Formula; Symmetry; Case; Functional; Remark; Result; measured
Y6Rh5Cu; Cmmm, #65; (010)-oriented surface, thickness t = 14.3 Å; PET-OMAD-S (machine-learned potential); -; γ_surf 1.2 J/m2; -
BaV2O6; P21/c; (010) surface, 10.6 Å film; HSEsol; -; electron affinity (EA) 4.0 eV; -
RbCuCl3; I4/mcm; -; DFT-PBEsol; -; average volume per atom 23 Å^3/atom; RbCuCl3 (Pbcn): volume = 25.63 Å³/atom (diffraction)
Ba2ZnHg3Al2Ge2; C2, #5; -; PET-OMat-S (machine-learned potential); -; "G_VRH 20.44 GPa; VRH Young's modulus 52.71 GPa; largest normal-mode wavenumber at the simulation cell's Brillouin-zone center 205.2 cm⁻¹; mixing enthalpy with respect to Imm2 BaZn2AlGe and Imm2 BaHg2AlGe -17.41 meV/atom; ν_H 0.290; polycrystalline longitudinal sound velocity 3.037 km s⁻¹"; -
Ti3Ni4; R-3, #148; Rh at the Ni position (14-fold site), 1 in every 16 substituted; r2SCAN+rVV10; -; substitution energy E_sub -1.0 eV; -
MgAl2O4 spinel; -; -; GW (G₀W₀@r2SCAN); -; "theoretical largest gap near E_F 8.161 eV; theoretical HOMO-LUMO gap 8.161 eV"; -
AuAl; Pnma; (100) surface, 15.5 Å film; DFT-PBEsol; -; work function 4.4 eV; -
Zr4CuGa; P4/mcc, #124; (101)-oriented surface, thickness t = 8.1 Å; HSEsol; -; theoretical band gap 0.0 eV; -
Al2Ge2O7; C2/c, #15; (001)-oriented surface, thickness t = 4.6 Å; SCAN; -; ionization potential 6.9 eV; -
ZrV4Ru5; P4/mmm, #123; -; optB88-vdW; doubtful: it includes the strain energy of another functional's geometry; formation energy -0.3 eV atom⁻¹; -
SnPtO4; -; free-standing 2D crystal; HSEsol; -; "theoretical largest gap near E_F 3.856 eV; theoretical HOMO-LUMO gap 3.856 eV"; -
Ga2AlAs2Sb; P3m1, #156; Te at the As position (site 1 of 4), 1 in every 12 substituted; DFT-HSE06; doubtful; substitution energy E_sub 0.9 eV; -
hexagonal InGaO3; P6_3/mmc, #194; Hg at the In position, 1 in every 8 substituted; DFT-r2SCAN; -; "theoretical largest gap near E_F 1.261 eV; theoretical HOMO-LUMO gap 0.000 eV"; undoped InGaO3 (β-Ga2O3 type, C2/m): band gap = 3.3 eV (approximate)
MgCoGa2; P2_1/c, #14; (010)-oriented surface, thickness t = 7.1 Å; SevenNet-l3i5 (machine-learned potential); -; γ_surf 1.0 J/m2; -
Hg5ZnTe6; P3m1, #156; Ag at the Hg position (site 3 of 5), 1 in every 15 substituted; DFT (LDA); doubtful: it includes the strain energy of another functional's geometry; substitution energy E_sub 0.4 eV; -
WO3; Pm-3m; -; DFT-r2SCAN; -; average volume per atom 14 Å^3/atom; WO3 (P21/c): volume = 13.22 Å³/atom (diffraction)
Pd2In3; P-3m1, #164; Ir at the Pd position, 1 in every 12 substituted; DFT-r2SCAN; -; "cell parameter a 4.546 Å; lattice constant c 5.563 Å; average bond length at the dopant site (11 nearest neighbors) 2.878 Å; volume change per atom -0.195 %"; -
Sr3As2; Immm, #71; (100)-oriented surface, thickness t = 13.7 Å; DFT-PBEsol; -; work function 3.0 eV; -
Ru2RhPt; P4mm, #99; neutral Pt-on-Rh antisite defect, 32-site supercell; DFT-PBEsol; -; mean density of states in a window of roughly ±0.4 eV centred on E_F 1.033 states/eV per atom; -
PdTeI2; P2_1/m, #11; -; PBEsol+DMFT; -; "maximum dynamically screened moment of a d shell in the paramagnetic state 0.014 μB; largest instantaneous d-shell moment m_inst 0.713 μB; quasiparticle mass renormalization 1.011"; -
NaLi3Ca4Tl4Sn4; P-43m, #215; -; sX-LDA; doubtful: it includes the strain energy of another functional's geometry; mixing enthalpy with respect to F-43m NaCaTlSn and F-43m LiCaTlSn 0.232 meV/atom; -
CaCuAs; P-6m2, #187; (11-20)-oriented surface, thickness t = 4.1 Å; DFT (LDA); -; electron affinity (EA) 3.4 eV; -
Ba2LaFeO6; Fm-3m, #225; -; WC; not the ground state; net magnetization 0.3 μB/atom; -
MnFe7Pt3Ni3; P4mm, #99; Zn at the Fe position (site 6 of 7), 14.3% Zn-doped; DFT-PBEsol; -; "cell parameter a 2.652 Å; lattice constant c 24.45 Å; average bond length at the dopant site (12 nearest neighbors) 2.673 Å; volume change per atom 0.942 %"; -